DFT results

## M-type hexaferrite BaFe$_{12}$O$_{19}$
DFT (PBEsol) results
spin magnetic moment μ$_S$ on the iron atom: 3.08 Bohr magnetons
spin magnetic moment μ$_S$ on the oxygen atom: 0.11 Bohr magnetons
experimental value: ordered moment = 4.27 μB (single crystal, for Fe, 4 K, single-crystal neutron diffraction)